Calculated properties

We ran DFT (r2SCAN) on SrAl2HfO6 (I-42m, No. 121) and found that its electron effective mass m* is 1.11 m_0. We ran SevenNet-l3i5 (machine-learned potential) on MnCoPd3Ni3 (P-4m2) and found that its Voigt–Reuss–Hill shear modulus is 65.68 GPa, its Young's modulus (Voigt–Reuss–Hill average) is 175.4 GPa, its elastic stiffness c11 is 228.4 GPa, its elastic stiffness c12 is 146.0 GPa, its elastic stiffness c13 is 154.0 GPa and its elastic stiffness c33 is 238.8 GPa. When spinel magnesium indium oxide is calculated with DFT (LDA), the lowest ω_opt(Γ) (< 0 if imaginary) is 79.11 cm^-1. We ran DFT (LDA) on CoAl3 (P4/mmm, No. 123) (+0.8% (001) biaxial strain) (remark: without LO-TO splitting) and found that its highest phonon wavenumber at q = 0 (without LO–TO splitting) is 318 cm^-1. When CdB2ZrO6 (R-3, No. 148) (-1% (0001) biaxial strain) is calculated with DFT-PBE, the out-of-plane strain ε⊥ for the (0001) orientation is 1.255 %. Experimentally, NiO (Fm-3m) has a volume of 9.11 Å³/atom (diffraction). When nickel(II) oxide (P4/nmm, No. 129) is calculated with rev-vdW-DF2, the cell volume per atom is 10.4 Å³ per atom. When Ta3Nb3CN2 (P3m1) is calculated with DFT (LDA), the computed energy gap is 0.00 eV. We ran HSE03 on HfZr2TiO8 (Pm, No. 6) and found that its computed energy gap is 4.71 eV. When PbSnCSe (R3m, No. 160) (under 2 GPa) is calculated with GLLB-SC (remark: doubtful), the reciprocal of the direction-averaged inverse hole effective mass is 0.543 m_0. We ran DFT-PBEsol on GeSiO4 (F-43m) and found that its crystal density is 2.421 g cm⁻³, its average nearest-neighbor distance ⟨dNN⟩ is 1.625 Å, its lattice parameter a is 7.674 Å and its mean bond length between the Ge site and its 4 nearest neighbours is 1.716 Å. When W2Mo2Te5SSe2 (Cm, No. 8) is calculated with r2SCAN+rVV10, the cell volume per atom is 23.5 Å³ per atom. We ran GW (G0W0@PBE) on HfZrO4 (P-4m2) (+0.8% uniaxial strain along [110]) and found that its computed Eg (direct) is 5.923 eV. We ran DFT-PBEsol on Chevrel-phase Mo6PbS8 (under biaxial strain of +3% in the (0001) plane, other dimensions fixed) and found that its strain energy Es is 14.29 meV/atom and its direction-averaged in-plane stress σip (positive for tension) is 3.837 GPa. We ran GFN1-xTB (tight binding) on In3BN4 (P3m1) and found that its cell volume per atom is 14.4 Å³ per atom. We ran PET-MAD-S 1.6 (machine-learned potential) on ordered GaTe0.5Se0.5 (P4/mmm, No. 123) and found that its lowest ω_opt(Γ) (< 0 if imaginary) is -69.62 cm^-1. In the lab, unstrained GaN (F-43m) shows a highest zone-centre phonon of 552 cm⁻¹. We ran PBE+D2 on B1 gallium nitride (-4.5% (001) biaxial strain) (remark: without LO-TO splitting) and found that its highest phonon wavenumber at q = 0 (without LO–TO splitting) is 434 cm^-1.